When niobium tungsten telluride (NbWTe₄) (space group P6̄m2) ((0001)-plane biaxial strain: -2%) is calculated with PBEsol, the density of states within about 0.2 eV of the Fermi level is 0.670 states/eV per atom.
When Cd3MnTe4 (space group Pmm2) (+4.5% biaxial strain in the (001) plane, other dimensions held) is calculated with r2SCAN, the mean electron mass is 0.12 m_e.
We ran r2SCAN on ordered Sc₀.₆Al₀.₄N (space group Immm) (sheared by +3% between the [100] and [001] axes) and found that its calculated smallest direct gap is 1.553 eV.
We ran rSCAN on CsRbBr2 (space group P4/mmm) (on the lattice of CsRbCl2) and found that its calculated band gap is 5.11 eV.
We ran PET-MAD-S 1.6 (machine-learned potential) on Ca3Zr3Sn2C2 (space group P-4m2) and found that its volume is 21.1 Å³/atom.
We ran PBE+D3(BJ) on SiGeN₂F₂ (space group Cmmm) (at 4.5 GPa) (remark: doubtful) and found that its shortest distance from N to its first shell of neighbours is 1.777 Å.
When Ga₃Sb₂As (space group P3m1) is calculated with PET-MAD-S 1.6 (machine-learned potential), the volume is 26.9 Å³/atom.
We ran PBE on lead strontium tin oxide (PbSrSn₂O₆) (space group P4mm) and found that its energy of formation is -1.74 eV/atom.
We ran LDA on CsCl-type CoSi (space group Pm-3m) and found that its volume is 10.2 Å³/atom.
When strontium silicide (SrSi₂) (space group P4₁32) ((001)-plane biaxial strain: +0.75%) is calculated with PBEsol, the lowest optical phonon at the zone centre (negative if imaginary) is 61.76 cm⁻¹.
When In₃AlP₂Sb₂ (space group R3m) (-1% [112̄0] uniaxial strain) is calculated with PBEsol, the energy relative to the unstrained cell is 0.471 meV/atom and the uniaxial stress, positive in tension is -0.605 GPa.
We ran r2SCAN on titanium tungsten vanadium nitride (Ti₃W₂VN₆) (space group Amm2) and found that its energy of formation is -1.25 eV/atom.
We ran SevenNet-l3i5 (machine-learned potential) on NaFeBr4 (space group P4/mmm) and found that its energy of formation is -0.64 eV/atom.
We ran GW (G0W0 from PBE) on RbPF6 (space group R-3) and found that its calculated smallest direct gap is 12.20 eV.
We ran r2SCAN+D3(BJ) on Be3ZnO4 (space group I-42m) (+1.5% biaxial strain in the (001) plane) and found that its energy relative to the unstrained cell is 2.953 meV/atom and its mean in-plane stress, positive in tension is 4.025 GPa.
When ordered AlP₀.₅As₀.₅ (space group R3m) (+2.4% equibiaxial strain in (0001), other strain components zero) is calculated with PBEsol (remark: without LO-TO splitting), the top optical phonon is 400 cm-1.
We ran PBEsol on ordered Zr₀.₅Ti₀.₅Cu (space group P4mm) and found that its calculated band gap is 0.00 eV.
When TiO (space group P-6m2) is calculated with SCAN (remark: doubtful: it includes the strain energy of another functional's geometry), the energy of formation is -2.78 eV/atom. In experiments on TiO (phase not stated), the formation enthalpy is -543 kJ/mol, or -2.81 eV/atom (298 K).
When lead cadmium sulfide (PbCd₂S₃) (space group Cc) (-2.4% [010] uniaxial strain) is calculated with PBEsol, the calculated smallest direct gap is 2.013 eV.
We ran r2SCAN on Ba2HgZnO4 (space group P4/mmm) (remark: doubtful: it includes the strain energy of another functional's geometry) and found that its energy of formation is -1.98 eV/atom.
We ran MS2 on alpha-quartz SiO2 (space group P3121) (-3% biaxial strain in the (0001) plane) and found that its volume is 12.1 Å³/atom. In experiments on unstrained SiO2 (P3221), the volume is 12.56 Å³/atom (diffraction).
We ran r2SCAN on lead tin sulfide (PbSnS₂) (space group R3̄m) (using the PbSnSe₂ cell parameters) and found that its lowest optical phonon at the zone centre (negative if imaginary) is -106.4 cm⁻¹.
When In2Ga2Sb3P (space group R3m) (-1% biaxial strain in the (0001) plane) is calculated with PBE, the lattice constant a is 4.385 Å, the lattice constant c is 43.85 Å, the density is 5.221 g/cm³, the mean distance to the nearest neighbour is 2.657 Å, the shortest distance from P to its first shell of neighbours is 2.573 Å and the longest distance from P to its first shell of neighbours is 2.609 Å.
We ran PBE on niobium molybdenum nitride (NbMo₅N₆) (space group P3̄m1) and found that its energy of formation is -0.52 eV/atom.